First-principles data

HSE06 gives In3Pd2 [P-3m1, no. 164] a V/N of 20.0 Å3/atom. PBEsol gives Al2RuNb [P4/mmm, no. 123] a V/N of 14.8 Å3/atom. r2SCAN gives SiC [Imm2, no. 44] (under biaxial strain of -0.8% in the (100) plane) a V/N of 10.7 Å3/atom. In the lab, unstrained SiC (R3m) shows a volume of 10.36 Å³/atom (diffraction). r2SCAN predicts that RhIr2V [P4/mmm, no. 123] (under biaxial strain of +1% in the (110) plane) has a V/N of 13.9 Å3/atom. PBEsol predicts that IrRu7 [Cmm2, no. 35] has a V/N of 13.4 Å3/atom. PBEsol gives Zn2AuY2Tb [P-3m1, no. 164] a V/N of 22.1 Å3/atom. mBEEF gives PdNaO6Br [P312, no. 149] a V/N of 12.2 Å3/atom. SevenNet-0 (machine-learned potential) predicts that SnBaAs [P21/m, no. 11] has a V/N of 32.4 Å3/atom. PET-MAD-S 1.6 (machine-learned potential) predicts that NbTi3CN3 [P4mm, no. 99] has a V/N of 10.1 Å3/atom. HSE06+D3 gives YSeI [Pmmn, no. 59] a V/N of 36.3 Å3/atom. SCAN gives cubic CdTe a V/N of 34.8 Å3/atom. In experiments on it, the volume is 34.01 Å³/atom (diffraction). OFR2 gives AlZnIr2 [Fm-3m, no. 225] a V/N of 13.4 Å3/atom. PET-OMAD-S (machine-learned potential) predicts that NbTaC [Cm, no. 8] has a V/N of 13.7 Å3/atom. PET-OMat-S (machine-learned potential) gives GaCu2SbSe4 [I-42m, no. 121] a V/N of 24.9 Å3/atom. PBEsol gives Ni2W [Immm, no. 71] (under biaxial strain of +2% in the (001) plane) a V/N of 12.3 Å3/atom. LDA predicts that MoYGe [P4/nmm, no. 129] has a V/N of 18.8 Å3/atom. HSE06 gives HfGe2 [Cmcm, no. 63] (under biaxial strain of +0.75% in the (001) plane) a V/N of 18.0 Å3/atom. As measured, unstrained HfGe2 (Cmcm) has a volume of 18.03 Å³/atom (diffraction). PBEsol predicts that Mn5MgSSe5 [Cm, no. 8] (remark: not the ground state) has a V/N of 18.1 Å3/atom. HSE06 predicts that ordered CdS0.4Se0.6 [R3m, no. 160] (under biaxial strain of +0.5% in the (0001) plane) has a V/N of 27.7 Å3/atom. LDA gives Nb3Ge5As [C2] a V/N of 15.8 Å3/atom. PET-OMAD-S+D3(BJ) (machine-learned potential) predicts that CdI2-type SiS2 (ε_[11-20] = +1.5%, uniaxial) has a V/N of 16.9 Å3/atom. When unstrained SiS2 (I-42d) is measured, the volume is 21.34 Å³/atom (diffraction). vdW-DF3-opt2 predicts that TlF [P4/nmm, no. 129] (at 2 GPa) has a V/N of 19.7 Å3/atom. Measurements on TlF (P4/nmm) at ambient pressure find a volume of 21.91 Å³/atom (diffraction). PET-OMAD-S (machine-learned potential) gives ordered Mo3Sn0.5Ge0.5 [Pm-3, no. 200] a V/N of 15.5 Å3/atom. r2SCAN+rVV10 gives Sn2CdPb2S5 [R-3m, no. 166] (under biaxial strain of +1.5% in the (0001) plane) a V/N of 24.5 Å3/atom. r2SCAN gives Ti4C2PS [P-6m2, no. 187] a V/N of 12.5 Å3/atom. r2SCAN+rVV10 gives TiSnO3 [P21/m, no. 11] a V/N of 14.0 Å3/atom. PBEsol predicts that ScW2B6 [P6/mmm] has a V/N of 8.8 Å3/atom. PBEsol gives GaPtCa2O6 [R-3, no. 148] a V/N of 11.2 Å3/atom. PET-MAD-S 1.6 (machine-learned potential) gives Mo2Nb [P4/nmm, no. 129] a V/N of 16.5 Å3/atom. LDA gives Cd2Si2PSbAs2 [C2, no. 5] a V/N of 23.8 Å3/atom. BEEF-vdW predicts that ScYCa4Te6 [C2/m, no. 12] has a V/N of 31.3 Å3/atom. r2SCAN gives Cu2ScYO2Te2 [P4mm, no. 99] a V/N of 17.7 Å3/atom.